First-principles data

Calculations on a (001) slab of clinocervantite (SbO2) (thickness t = 6.5 Å) with revPBE (remark: doubtful: it includes the strain energy of another functional's geometry) yield a surface energy of 1.00 J/m2.

Calculations on a neutral S self-interstitial in MnS in I-4m2, no. 119 (32-atom supercell, Mn-rich conditions) with SevenNet-0 (machine-learned potential) (remark: doubtful) yield a defect formation energy of 1.96 eV.

Calculations on a (001) slab of ordered W0.6Mo0.4 in C2/m, no. 12 (thickness t = 5.0 Å) with GGA-PBEsol yield a work function of 3.91 eV.

Calculations on Hg2Mg5ZnS4Se4 in Imm2 with GGA-PBEsol yield a mean distance from Mg to its 4 nearest neighbours of 2.508 Å.

Calculations on a (001) slab of CoSbS in P213, no. 198 (thickness t = 11.7 Å) with PET-OMat-S (machine-learned potential) yield a surface energy of 0.78 J/m2.

With optB88-vdW, we obtain for a two-dimensional structure of BiInSe3 in C2/m, no. 12 (N = 2 layers) an ionization energy of 5.91 eV.

With r²SCAN, we obtain for B2 RuTi a density of states within about 0.2 eV of the Fermi level of 0.222 states/eV per atom and a mean Fermi velocity of 7.463 10⁵ m/s.

Calculations on BaSr2CdGe4Si in Cm with PET-MAD-S 1.6 (machine-learned potential) yield a shear modulus (Hill average) of 25.95 GPa, a Young's modulus (Hill average) of 65.38 GPa, a highest zone-centre vibration of the computed cell of 288.0 cm⁻¹ and an energy of mixing from Sr3CdGe4Si and Ba3CdGe4Si in the Cm structure of 10.38 meV/atom.

With r²SCAN, we obtain for a neutral Sc-on-Y antisite (site 2 of 2) in Y2ScAlO6 in R3 (40-atom cell, from the pure elements) a defect formation energy of 0.53 eV.

With GGA-PBEsol, we obtain for AlGaP2 in P-4m2 a volume of 20.3 Å³/atom.

With PBEsol+D3(BJ), we obtain for a neutral vacant Zn site (site 1 of 4) in ordered Mg0.2Zn0.8O in R3m, no. 160 (cell size N_atoms = 30) (remark: doubtful: the moment doesn't fit the electron count, so bands are partly filled on this k-mesh) a net spin moment of the cell of 1.893 μB and a largest spin moment on one atom of 0.382 μB.

With GGA-PBEsol, we obtain for ZrSnC2 in P-4m2, no. 115 a volume of 16.2 Å³/atom.

Experimentally, Sn3N4 (Fd-3m) has an ionisation energy of 5.9 eV (film). Calculations on a (0001) slab of beta-Sn3N4 (thickness t = 5.2 Å) with HSE yield an ionization energy of 6.32 eV.

Calculations on a neutral vacant Si site (site 2 of 3) in a sheet of Si3H (cell size N_atoms = 32) with GGA-PBEsol yield a height between the outermost atoms of 10.03 Å, a mean outward shift of the defect site's first shell of neighbours of -0.530 Å and a largest shift of a host atom of 1.124 Å.

When bulk LiCl (rock-salt, Fm-3m) is measured, the band gap is 9.5 eV (approximate). With GGA-PBE, we obtain for a (001) slab of rock-salt LiCl in Fm-3m, no. 225 (thickness t = 7.6 Å) a calculated smallest direct gap of 6.027 eV.

With HSE06@PBE, we obtain for a (110) slab of ordered InP0.5As0.5 in I-42d, no. 122 (thickness t = 6.3 Å) a calculated band gap of 1.00 eV.